With DFT-PBE, we obtain for ordered In0.25Ga0.25Al0.5N (P3m1) ([0001] axis strained uniaxially by +1%) a lattice parameter a of 3.244 Å, a unit-cell edge length c of 10.77 Å, a volumetric mass density of 4.981 g/cm³, a ⟨d_NN⟩ of 1.949 Å, a d_min(Ga–first shell) of 1.984 Å and a d_max from Ga to its first coordination shell of 1.990 Å.

With DFT-PBE, we obtain for Er8CoGa3 (P6_3mc) an enthalpy of formation of -0.42 eV per atom.

Calculations on ZrSi3C2Ge2 (Cmm2) with DFT-PBE yield a volume per atom of 16.5 A^3/atom.

With DFT-PBEsol, we obtain for Cu6RuPdN2 (P4/mmm) a total magnetic moment per atom of 0.17 μB per atom.

With DFT-PBE, we obtain for Cs2AgBiCl6 (P4/mmm) (under an applied pressure of 6 GPa) a volume per atom of 28.2 A^3/atom. Experiment gives Cs2AgBiCl6 (Fm-3m) at ambient pressure a volume of 31.43 Å³/atom (293 K, diffraction).

Calculations on ZrSiC2 (Cm) with DFT-PBEsol yield an electron effective mass of 0.61 m₀.

With DFT-PBEsol, we obtain for InGaAlN3 (P3m1) ([11-20] axis strained uniaxially by +2.4%) a mean transverse normal strain of -0.635 %.

With DFT-PBEsol, we obtain for Cu (under biaxial strain of -1% in the (001) plane) a volumetric mass density of 9.413 g/cm³, a ⟨d_NN⟩ of 2.490 Å, a d_min(Cu–first shell) of 2.490 Å and a d_max from Cu to its first coordination shell of 2.523 Å. As measured, unstrained Cu (fc cubic, Fm-3m) has a density of 8.96 g/cm³ (293 K).

Calculations on PbGa2O4 (Cc) (under biaxial strain of -0.75% in the (001) plane) with DFT-PBE yield a volume per atom of 15.7 A^3/atom. As measured, unstrained PbGa2O4 (P1) has a volume of 15.07 Å³/atom (diffraction).

Calculations on Tl2HgBiF6 (Fm-3m) with WC (remark: doubtful: it includes the strain energy of another functional's geometry) yield an enthalpy of formation of -1.67 eV per atom.

Calculations on ordered In1.5Ga0.5NAs (P3m1) with MACE-MPA-0 (machine-learned potential) yield a softest optical mode frequency at q = 0 (negative if unstable) of 46.56 1/cm.

Calculations on ordered Mg0.5Cd0.5SnO3 (R3) (biaxially strained by +1.5% in the (10-10) plane, cell otherwise fixed) with DFT-PBEsol yield a theoretical direct band gap of 1.654 eV.

Calculations on Ca2YNbO6 (Cc) with DFT-PBE yield a theoretical E_g of 3.52 eV.

With DFT (LDA), we obtain for SiC (Amm2) (biaxially strained by +3% in the (001) plane, cell otherwise fixed) a theoretical E_g of 0.36 eV. Experimentally, unstrained SiC (6H, P63mc) has a band gap of 2.9 eV (300 K, indirect).

With DFT-PBE, we obtain for ordered InSe0.5S0.5 (Pmn2_1) (remark: doubtful) a cell length b of 4.942 Å.

Calculations on SrHf7 (Pmm2) with WC yield a theoretical E_g of 0.00 eV.